DFT results

hexagonal Ti5Ge3 [P6_3/mcm] was studied in r2SCANh, where its magnetic moment equals 0.00 μ_B/atom.
orthorhombic Rb2CuCl4 [Cmce] was studied in rev-vdW-DF2, where its mean atomic volume equals 27.8 Å3/atom. As measured, it has a volume of 28.70 Å³/atom (diffraction).
Within BLYP, half-Heusler HfNiSn [F-43m] is found to have a mean atomic volume of 19.9 Å3/atom. As measured, it has a volume of 18.77 Å³/atom (diffraction).
tetragonal KIO4 [I4_1/a] was studied in HSE06 hybrid DFT, where its optical dielectric constant equals 2.45.
β-Ga2O3 [C2/m] was studied in BLYP, where its second-order elastic constant C33 equals 300 GPa, its second-order elastic constant C44 equals 32.8 GPa and its second-order elastic constant C66 equals 88.6 GPa.
Within revPBE, thio-LISICON Li4GeS4 is found to have an enthalpy of formation of -1.04 eV/atom.
Within r2SCAN+D4, monoclinic LaVO4 (remark: the highest of several in any direction) is found to have a LO phonon frequency at Γ of 948 1/cm.
cubic LaIr2 [Fd-3m] was studied in HSE06, corrected for spin-orbit coupling, where its enthalpy of formation equals -0.78 eV/atom.
Within BLYP, B3 AlP is found to have a second-order elastic constant C33 of 122 GPa, a second-order elastic constant C44 of 63.0 GPa and a second-order elastic constant C66 of 63.0 GPa.
Within B3LYP, C15 GdFe2 [Fd-3m] is found to have a magnetic moment of 1.06 μ_B/atom. In the lab, it shows a saturation moment per atom of 1.309 μB (polycrystal, 5 K, SQUID magnetometry).
cubic Co3O4 was studied in r2SCAN+U, where its a equals 8.084 Å. As measured, Co3O4 (Fd-3m) has a = 8.083 Å (spinel).
Within DFT-LDA, skutterudite CeOs4P12 is found to have an enthalpy of formation of -0.72 eV/atom.
tetragonal PbBrF [P4/nmm] was studied in r2SCAN0, where its K_0 equals 39 GPa.
Within DFT-LDA, rock-salt NaBr [Fm-3m] is found to have a highest zone-centre mode frequency (LO/TO splitting included) of 215 1/cm and a LO phonon frequency at Γ of 215 1/cm. Experimentally, NaBr (Fm-3m) has a zone-centre LO phonon of 209 cm⁻¹ (infrared reflectivity oscillator fit).
chalcopyrite ZnSiAs2 [I-42d] was studied in revPBE+D3, where its static ε_r equals 13.6.
Within revPBE+D3, alpha-KYbW2O8 is found to have a mean atomic volume of 13.3 Å3/atom.
Within HSE06 hybrid DFT, orthorhombic SrGa2S4 [Fddd] is found to have an a of 12.263 Å, a lattice parameter b of 20.624 Å and a unit cell dimension c of 21.113 Å. Experiment gives it a = 12.222, b = 20.501, c = 20.843 Å (orthorhombic layered, single crystal, 293 K, Fddd setting, single-crystal XRD, on the paper's own axes).
Within B3LYP, rhombohedral PrAlO3 [R-3c] is found to have a static ε_r of 25.7. In experiments on it, the static permittivity is 25.
γ′-Ni3Al [Pm-3m] was studied in r2SCAN+rVV10, where its second-order elastic constant C33 equals 283 GPa, its second-order elastic constant C44 equals 159 GPa and its second-order elastic constant C66 equals 159 GPa. As measured, it has a C44 of 125.8 GPa (cubic, single crystal).
α-Ti was studied in rev-vdW-DF2, where its second-order elastic constant C33 equals 193 GPa, its second-order elastic constant C44 equals 41.4 GPa and its second-order elastic constant C66 equals 48.3 GPa. In the lab, Ti (P63/mmc) shows a C33 of 180.7 GPa (single crystal), a C44 of 46.7 GPa (single crystal, 300 K) and a C66 of 35 GPa (hcp).
cubic Li2S was studied in r2SCAN+rVV10, where its enthalpy of formation equals -1.51 eV/atom. Experimentally, it has a formation enthalpy of -447.27 kJ/mol, or -1.5452 eV/atom (C1, 298.15 K).
Within revPBE, chalcopyrite ZnSiP2 [I-42d] is found to have a K_0 of 80 GPa. When it is measured, the bulk modulus is 97.5 GPa (powder).
Within r2SCAN meta-GGA, NaNO2 [Imm2] (remark: the highest polar mode's) is found to have a ν_TO(Γ) of 1367 1/cm.
cubic Ba2YbTaO6 [Fm-3m] was studied in PBEsol+U (remark: of the electrons alone, at long wavelengths, on the crystal relaxed again in that, with a U of 5.4 eV on Yb), where its refractive index equals 2.19 and its birefringence δ equals 0.000.